First-principles data

Crystal, Symmetry, Case, Functional, Remark, Result, experiment
barium platinum oxide Ba4PtO6, "R-3c, no. 167", "Nb_Pt defect, 1 in 4", HSE06 hybrid DFT, "doubtful: the run may have ended in a false, metastable or unconverged electronic or spin state", calculated max. energy gap near EF 3.039 eV; calculated energy separation between the highest filled and lowest empty states 0.000 eV, -
ordered Cd0.5Hg0.5S0.25Te0.75, "P3m1, no. 156", "V_Hg⁰ defect (next to 3 S and 1 Te), 32-atom cell", DFT-LDA, -, calculated max. energy gap near EF 0.510 eV; calculated energy separation between the highest filled and lowest empty states 0.000 eV, -
beta-copper gallium oxide, -, "Al_Ga defect, 12.5% Al", DFT (PBEsol), -, calculated max. energy gap near EF 0.215 eV; calculated energy separation between the highest filled and lowest empty states 0.215 eV, "undoped CuGaO2 (Pna21): band gap 1.47 eV (powder, diffuse reflectance absorption edge)"
Mg3Cd3S2Se4, P3m1, "neutral Se interstitial, 36-atom cell", HSE06 hybrid DFT, -, calculated max. energy gap near EF 2.071 eV; calculated energy separation between the highest filled and lowest empty states 2.071 eV, -
Zr3GeO8, I-42m, "Pt substituting for Ge, 1 in 4", HSE12, -, calculated max. energy gap near EF 4.088 eV; calculated energy separation between the highest filled and lowest empty states 4.088 eV, -
sodium hydrogen selenide, "Ama2, no. 40", -, HSE06 hybrid DFT, -, calculated max. energy gap near EF 3.696 eV; calculated energy separation between the highest filled and lowest empty states 3.696 eV, -
Ag3Cl16Cr3Rb6Se2, "P1, no. 1", far pair, HSE06 hybrid DFT, doubtful, calculated max. energy gap near EF 1.242 eV; calculated energy separation between the highest filled and lowest empty states 1.242 eV; net μ_spin per cell 7 μB; maximum site-projected spin moment 3.017 μB, -
Ga2InP2Sb, "Imm2, no. 44", "Ge_P defect (next to 4 Ga), 1 in 10", r2SCAN meta-GGA, -, calculated max. energy gap near EF 0.349 eV; calculated energy separation between the highest filled and lowest empty states 0.000 eV, -
trigonal lithium niobate, -, "Si_Li defect, 1 in 8", PBEsol0, -, calculated max. energy gap near EF 3.791 eV; net μ_spin per cell 3 μB; maximum site-projected spin moment 0.408 μB, "undoped LiNbO3 (trigonal, R3c): band gap 4.0 eV"
Cu2ZnSiS4, Pmn21, "In substituting for Zn, 1 in 4", DD-PBE0, -, calculated max. energy gap near EF 0.811 eV; calculated energy separation between the highest filled and lowest empty states 0.672 eV; net μ_spin per cell 1 μB; maximum site-projected spin moment 0.251 μB, "undoped Cu2ZnSiS4 (orthorhombic, wurtzite-derived, Pmn21): band gap 3.04 eV"
rubidium mercury sulfide Rb6HgS4, "P63mc, no. 186", -, r2SCAN meta-GGA, -, calculated max. energy gap near EF 1.981 eV; calculated energy separation between the highest filled and lowest empty states 1.981 eV, -
Cs2SnCl6, P-3m1, "neutral Sn interstitial, 27-atom cell", HISS, -, calculated max. energy gap near EF 3.199 eV; calculated energy separation between the highest filled and lowest empty states 3.199 eV, "undoped Cs2SnCl6 (Fm-3m): optical gap 4.89 eV (powder, diffuse reflectance)"
Bi4GeS7, "Cm, no. 8", "S_i⁰ defect, 36-atom cell", HSE06 hybrid DFT, -, calculated max. energy gap near EF 1.243 eV; calculated energy separation between the highest filled and lowest empty states 1.243 eV, -
silver niobium sulfide Ag3NbS4, "P-43m, no. 215", "Cd_Ag defect, 1 in 12", DFT-LDA, -, calculated max. energy gap near EF 1.010 eV; calculated energy separation between the highest filled and lowest empty states 0.000 eV, -
lutetium zirconium oxide Lu4Zr3O12, "P-1, no. 2", "Sc_Zr defect (site 2 of 2), 1 in 6", RS-DDH, -, calculated max. energy gap near EF 5.368 eV; calculated energy separation between the highest filled and lowest empty states 0.969 eV; net μ_spin per cell 1 μB; maximum site-projected spin moment 0.399 μB, -
SrY2O4, Fd-3m, "Lu substituting for Y, 1 in 8", HSE06 hybrid DFT, -, calculated max. energy gap near EF 5.223 eV; calculated energy separation between the highest filled and lowest empty states 5.223 eV, undoped SrY2O4 (Pnma): band gap 6.1 eV (vacuum-ultraviolet reflectance)